Calculated properties

[DFT (r2SCAN)] perovskite SnSrO3 (space group Pnma), temperature: 300, carriers: electrons, doping: 19: theoretical band gap with SOC = 2.63 eV; vs experiment: band gap = 4.27 eV (orthorhombic perovskite, indirect)
[DFT (r2SCAN)] rhombohedral Nd3PS3 (space group R3c) (remark: 4f levels left out): theoretical bandgap energy = 1.2 eV
[hybrid DFT (HSE06)] IrSbTe (space group P213): theoretical minimum direct band gap = 1.61 eV, theoretical band gap with SOC = 1.22 eV
[r2SCAN, for the best-conducting or the mean polarisation] trigonal PtRhSr6 (space group P-31c), wavelength: 633, thickness: 10 (remark: above a zero of ε1 at 4.71 eV that is too damped to count): first plasmon energy E_p (best-conducting or mean polarisation) = 5.44 eV
[r2SCAN+rVV10] LiCeF5 (space group I41/a): formation enthalpy = -3.8 eV atom⁻¹
[a photodiode's simulation (drift-diffusion, with HSE06's gap and AMSET on r2SCAN's bands)] Na2InAlTe4 (space group I-4): saturation photocurrent per unit area = 729.1 A/cm², quantum efficiency at a wavelength of 213 nm = 100 %
[DFT (r2SCAN)] hexagonal ZnTe (space group P63mc): r2SCAN electronic dielectric constant = 7.64; vs experiment: ZnTe (F-43m): electronic permittivity = 7.4
[strained cells' levels (r2SCAN, without spin-orbit coupling)] monoclinic ZrK2Te3 (space group P21/c): deformation potential constant E_1 for electrons = 1.6 eV
[r2SCAN+rVV10] Ba8Bi4O3 (space group I4/mmm): net magnetic moment μ = 0.0 Bohr magnetons per atom
[DFT (r2SCAN)] chalcopyrite MgGeAs2, temperature: 100: highest principal lattice thermal conductivity (LTC) at 100 K from an r2SCAN phonon BTE calculation = 69.73 W/(m·K), κ_L (avg., isotopically pure, 100 K, r2SCAN-BTE) = 70.30 W/(m·K), 4ph scattering rate Γ_4ph normalised by the total rate for heat-carrying modes at 100 K (BTE with r2SCAN force constants) = 2.1 %, Λ at κ_cum/κ_L = 0.5 (r2SCAN phonon BTE, 100 K) = 924.6 nm, lattice thermal conductivity along the a axis at 100 K from the Boltzmann transport equation with r2SCAN = 61.87 W/(m·K), lattice thermal conductivity along the b axis at 100 K (BTE, r2SCAN) = 61.87 W/(m·K)
[DFT (r2SCAN)] orthorhombic Np (space group Pnma): average volume per atom = 18 Å³ per atom; vs experiment: volume = 19.22 Å³/atom (diffraction)
[r2SCAN+DMFT at 600 K with a fixed double counting, paramagnetic, with an assumed rate for phonons] Mn3Rh13 (space group Im-3m), double counting: fixed, bands: r2scan, kelvin: 600: dc resistivity ρ at T = 600 K (DMFT) = 32.1 μΩ-cm, paramagnetic-state thermoelectric power at 600 K from dynamical mean-field theory = -2 uV/K
[HSE06, on the structure from r2SCANh, of the electrons alone, at long wavelengths] orthorhombic SnAl2O5 (space group Cmcm): n_HSE06 = 1.774, HSE06 birefringence = 0.086
[AMSET without the carriers' screening of phonons (r2SCAN's bands fitted to HSE06's, with spin-orbit coupling)] ZnAlAsS (space group R3m): μ_p at 600 K from AMSET = 25 cm²/(V s), (S²σ)_max for hole doping (AMSET, T = 600 K) = 11.8 μW/(cm K²), S (AMSET, p = 10¹⁹ cm⁻³, T = 600 K) = 346 uV/K, p-type zT_max at 600 K for an assumed κ_lat = 0.36, AMSET-calculated p-type mobility at 600 K along the axis with the second-highest mobility = 35 cm²/(V s), hole POP scattering rate at 600 K (undoped crystal) = 114.7 per ps
[r2SCAN+rVV10] orthorhombic SrSbO2Cl (space group Cmcm): lattice thermal conductivity along the a axis at 300 K from the Boltzmann transport equation with r2SCAN = 3.99 W/(m·K), lattice thermal conductivity along the b axis at 300 K (BTE, r2SCAN) = 2.23 W/(m·K), lattice thermal conductivity κ_L in the c direction at 300 K from the phonon BTE with the r2SCAN functional = 9.63 W/(m·K), Λ at κ_cum/κ_L = 0.5 (r2SCAN phonon BTE, 300 K) = 20.6 nm, κ_L (avg., isotopically pure, 300 K, r2SCAN-BTE) = 5.32 W/(m·K), 4ph scattering rate Γ_4ph normalised by the total rate for heat-carrying modes at 300 K (BTE with r2SCAN force constants) = 8.4 %
[DFT (r2SCAN)] tetragonal TiMnLiO4(001) slab (space group P4322): γ_surf = 0.8 J/m^2
[DFT (r2SCAN)] monoclinic W2InNaO8 (space group P2/c): mass density = 7.10 g/cm³, E_hull (compound itself excluded from the hull) = -31 meV atom⁻¹, cohesion energy = 5.78 eV atom⁻¹; vs experiment: density = 7.14 g/cm³ (X-ray density, X-ray diffraction)
[Meep, on r2SCAN] YCo3Ni2 (space group Cmmm): wire-grid polarizer extinction ratio at 365 nm = 25.7 dB, WGP transmittance at 365 nm = 68 %
[DFT (r2SCAN)] ZrSnSe4 (space group P2/m), (001) surface: workfunction = 6.2 eV
[DFT (r2SCAN)] monoclinic NbKAs2O8 (space group P21/c) (remark: without LO-TO splitting): top zone-centre optical mode = 1010 1/cm
[Boltzmann equation in r2SCAN] trigonal NiAsO3 (space group P-31m), temperature: 300 (remark: without scattering by spins): directionally averaged lattice contribution to the thermal conductivity at 300 K (DFT, r2SCAN) = 18.59 W/(m·K), lattice contribution to the thermal conductivity along the least conducting axis at 300 K, calculated by solving the BTE with the r²SCAN functional = 13.09 W/(m·K), κ_L,max/κ_L,min at 300 K (r2SCAN, BTE) = 1.63
[r2SCAN+rVV10] Ta2Si (space group Pnma): shear modulus = 126 GPa, elastic modulus (E) = 318 GPa
[strained cells' levels (r2SCAN, without spin-orbit coupling)] tetragonal Ga2SbSe4 (space group P4/nnc), temperature: 900, bands: hse06, carriers: holes, doping: 19: deformation potential constant for holes = 1.7 eV
[DFT (r2SCAN)] CuGa3As2Se2 (space group P-4m2): mass density = 5.40 g/cm³, E_hull (compound itself excluded from the hull) = 9 meV atom⁻¹, cohesion energy = 3.41 eV atom⁻¹